SnPtS2Se2 [P-3m1] by SCAN (remark: doubtful: it includes the strain energy of another functional's geometry) → formation energy per atom -0.5 eV atom⁻¹
LaBiFe2O6 [R32] by MACE-MPA-0 (machine-learned potential) → V/N 13 A^3/atom
YSc [P-6m2], uniaxially strained by +0.75% along [0001] by WC → average DOS within approximately ±0.2 eV of the Fermi level 1.913 states/eV per atom, Fermi velocity averaged over the Fermi surface 2.588 10⁵ m/s
InBr [Cmcm], at 1.5 GPa by DFT-PBE → theoretical minimum direct band gap 1.085 eV; vs measured: InBr (Cmcm) at ambient pressure: smallest direct gap 2.33 eV (2 K, polarised reflection)